Calculated properties

We ran DFT (r2SCAN) on Nd₃NiAlS₇ in P6₃ and found that its K0 is 64 GPa.
We ran DFT (r2SCAN) on CuAu₄ in I4/mmm and found that its K0 is 155 GPa.
We ran DFT (r2SCAN) on Ag₄MgO₆ in R3̄m and found that its K0 is 66 GPa.
When SmCoGa₅ in P4/mmm is calculated with DFT (r2SCAN), the K0 is 94 GPa.
When ZrTa₂Ga₄ in I4/mmm is calculated with DFT (r2SCAN), the K0 is 152 GPa.
We ran r²SCAN+rVV10 on CaSn5Se6 in C2/m and found that its K0 is 54 GPa.
We ran DFT (r2SCAN) on ordered NiIn₀.₅Ga₀.₅ in P6₃/mmc and found that its K0 is 139 GPa.
We ran r²SCAN+rVV10 on Sr₂Bi₃ in Immm and found that its K0 is 40 GPa.
Experimentally, ThTe (Pm-3m) has a bulk modulus of 102 GPa (high-pressure X-ray diffraction). We ran r²SCAN+rVV10 on CsCl-type thorium monotelluride and found that its K0 is 91 GPa.
We ran DFT (r2SCAN) on BaNiIrAs₂ in I4̄m2 and found that its K0 is 79 GPa.
When TiP₂S₈ in P4̄n2 is calculated with r²SCAN+rVV10, the K0 is 18 GPa.
We ran r²SCAN+rVV10 on KAs₄O₆I in P6/mmm and found that its K0 is 44 GPa.
We ran r²SCAN+rVV10 on K₃SmAs₂S₈ in C2/c and found that its K0 is 19 GPa.
We ran DFT (r2SCAN) on Sr₂Pt₂Al in C2/c and found that its K0 is 71 GPa.
We ran DFT (r2SCAN) on LaSc₂Fe₉ in R3̄m and found that its K0 is 115 GPa.
When RhTeS in P2₁3 is calculated with DFT (r2SCAN), the K0 is 111 GPa.
We ran r²SCAN+U on Mg₂Mn(PO₄)₂ in P2₁/c and found that its K0 is 76 GPa.
When Cs₂S₂O₈ (cesium peroxydisulfate) in P2₁/c is calculated with DFT (r2SCAN), the K0 is 17 GPa.
We ran DFT (r2SCAN) on YScCS in R3m and found that its K0 is 120 GPa.
We ran DFT (r2SCAN) on Sc₈IrGa₂ in C2/m and found that its K0 is 77 GPa.
We ran DFT (r2SCAN) on Mg2Pt9Zn in P4/mmm and found that its K0 is 214 GPa.
We ran DFT (r2SCAN) on SrCa4S5 in C2/m and found that its K0 is 59 GPa.
When Y2RuIr3Ga4 in P-4m2 is calculated with DFT (r2SCAN), the K0 is 145 GPa.
When La₂YMg in I4/mmm is calculated with DFT (r2SCAN), the K0 is 31 GPa.